Simulation summary

formula, space group, case, experiment, method, theoretical band gap [eV]
wurtzite GaP, P63mc, -, "GaP (P63mc): band gap = 2.19 eV (nanostructure, film, 10 K, photoluminescence excitation)", HSE06@PBE, 2.03
TiNb₄VN₆, "Pmm2, #25", at 8 GPa, -, LAK, 0.00
CeLaRu₄, "F4̄3m, #216", at 8 GPa, -, GGA-PBEsol, 0.00
NbTaN₂, "P6̄m2, #187", "P6̄m2 ordering, 25% unlike pairs", -, GGA-PBEsol, 0.00
BeBrCl, "Ima2, #46", -, -, LDA, 5.52
YLuO₃, "P3m1, #156", -, -, LDA (VWN), 4.04
Ru₅Ni, "P3̄m1, #164", -, -, r²SCAN, 0.00
NaGa₂, "I4/mmm, #139", -, -, PW91, 0.00
HT-clinoenstatite MgSiO₃, -, -, "MgSiO3 (enstatite, Pbca): band gap = 8.8 eV (300 K, normal-incidence specular reflectance)", GLLB-SC, 8.23
Cd2MnO4, Fmmm, on the lattice of Pb2MnO4, -, GGA-PBEsol, 0.00
hexagonal Li3P, P63/mmc, +3% biaxial strain in the (0001) plane, -, GW (G0W0 from PBEsol), 1.60
tetragonal PbTiO3, P4mm, at 8 GPa, -, GLLB-SC, 2.99
MgZnO2, P3m1, -, "MgZnO2 (alloy, P63mc): band gap = 4.5 eV (film)", GW (G0W0 from PBE), 3.56
Ti₂MoNbRu₄, "Pmmm, #47", (100)-plane biaxial strain: -2.4%, -, r²SCAN, 0.00
TaC, "P3m1, #156", -, -, RPBE, 0.00
In₂GaAlO₆, "P6̄m2, #187", under uniaxial strain of +0.8% in the [0001] direction, -, PBEsol+D3(BJ), 1.44